Computed values

LDA gives GaN [P-6m2] (remark: doubtful: it relaxed to a cell whose proportions differ from the given one's by over 8%) a harmonic average of the effective mass of holes over crystal directions of 1.293 m_e, a G<sub>VRH</sub> of 45.62 GPa, a Young's modulus (Voigt–Reuss–Hill average) of 121.2 GPa, a stiffness matrix element C11 of 439.6 GPa and a stiffness matrix element C12 of 310.0 GPa. In experiments on GaN (P63mc), the shear modulus is 123 GPa (isotropic average of measured elastic constants) and the Young's modulus is 290 GPa. In experiments on GaN (hexagonal, P63mc), the hole mass is 0.8 m_e (300 K). PBE gives LiLaTi2O6 [P4/mmm] (remark: doubtful) a harmonic average of the effective mass of holes over crystal directions of 1.262 m_e.